Within PET-OMat-S (machine-learned potential), Al2RhFe (No. 225) (at the lattice parameters of LiRhAl2) is found to have a polycrystalline longitudinal elastic wave velocity v_l of 5.681 km s⁻¹, a v_t (polycrystal) of 3.370 km s⁻¹ and a θ_D^el of 464.3 K.
ZrV (No. 221) was studied in CHGNet 0.3.0 (machine-learned potential) (remark: not the ground state), where its polycrystalline longitudinal elastic wave velocity v_l equals 5.207 km s⁻¹, its v_t (polycrystal) equals 1.963 km s⁻¹ and its θ_D^el equals 251.1 K.
PbSb (No. 225) (at the lattice parameters of PbBi) was studied in PET-OMat-S (machine-learned potential), where its polycrystalline longitudinal elastic wave velocity v_l equals 2.518 km s⁻¹, its v_t (polycrystal) equals 1.129 km s⁻¹ and its θ_D^el equals 116.5 K.
SnNi2Mg (No. 225) was studied in PET-OMat-S (machine-learned potential), where its polycrystalline longitudinal elastic wave velocity v_l equals 4.860 km s⁻¹, its v_t (polycrystal) equals 2.507 km s⁻¹ and its θ_D^el equals 341.6 K.
Within PBEsol, CsCl-type RhFe is found to have a polycrystalline longitudinal elastic wave velocity v_l of 5.817 km s⁻¹, a v_t (polycrystal) of 2.927 km s⁻¹ and a θ_D^el of 414.0 K.
AgRbF3 (No. 221) was studied in SevenNet-0 (machine-learned potential), where its polycrystalline longitudinal elastic wave velocity v_l equals 3.503 km s⁻¹, its v_t (polycrystal) equals 1.627 km s⁻¹ and its θ_D^el equals 210.5 K.
Sn3Ti2O10 (No. 65) was studied in PBE, where its polycrystalline longitudinal elastic wave velocity v_l equals 7.369 km s⁻¹, its v_t (polycrystal) equals 4.037 km s⁻¹ and its θ_D^el equals 588.5 K.
Within PET-MAD-S 1.6 (machine-learned potential), Al3P2As (C2221) is found to have a polycrystalline longitudinal elastic wave velocity v_l of 6.902 km s⁻¹, a v_t (polycrystal) of 3.981 km s⁻¹ and a θ_D^el of 474.9 K.
Within r2SCAN, Hf3InN4 (Pm-3m) is found to have a polycrystalline longitudinal elastic wave velocity v_l of 5.778 km s⁻¹, a v_t (polycrystal) of 3.211 km s⁻¹ and a θ_D^el of 466.1 K.
Within WC, Au2O (No. 224) is found to have a polycrystalline longitudinal elastic wave velocity v_l of 3.049 km s⁻¹, a v_t (polycrystal) of 0.421 km s⁻¹ and a θ_D^el of 55.51 K.
Within PBE+D3, cubic SnMg2 is found to have a polycrystalline longitudinal elastic wave velocity v_l of 4.537 km s⁻¹, a v_t (polycrystal) of 2.578 km s⁻¹ and a θ_D^el of 290.2 K. Experimentally, SnMg2 (Fm-3m) has a Debye temperature of 240 K.
Within EAM (force field), PdMo3 (No. 221) (at the lattice parameters of Mo3Ni) is found to have a polycrystalline longitudinal elastic wave velocity v_l of 4.348 km s⁻¹, a v_t (polycrystal) of 1.819 km s⁻¹ and a θ_D^el of 244.0 K.
AuCu3-type YSn3 (Pm-3m) was studied in PET-OMat-S (machine-learned potential), where its polycrystalline longitudinal elastic wave velocity v_l equals 3.306 km s⁻¹, its v_t (polycrystal) equals 1.493 km s⁻¹ and its θ_D^el equals 168.4 K. In experiments on it, the Debye temperature is 210 K (calorimetric).
CoHfSi (No. 216) was studied in MACE-MPA-0 (machine-learned potential), where its polycrystalline longitudinal elastic wave velocity v_l equals 5.523 km s⁻¹, its v_t (polycrystal) equals 2.796 km s⁻¹ and its θ_D^el equals 371.0 K.
PbGaCr6 (No. 200) was studied in PET-OMat-S (machine-learned potential), where its polycrystalline longitudinal elastic wave velocity v_l equals 5.206 km s⁻¹, its v_t (polycrystal) equals 2.702 km s⁻¹ and its θ_D^el equals 379.7 K.
Ga2RhRu (No. 225) (at the lattice parameters of RuCoGa2) was studied in PET-OMAD-S (machine-learned potential), where its polycrystalline longitudinal elastic wave velocity v_l equals 6.266 km s⁻¹, its v_t (polycrystal) equals 3.281 km s⁻¹ and its θ_D^el equals 471.5 K.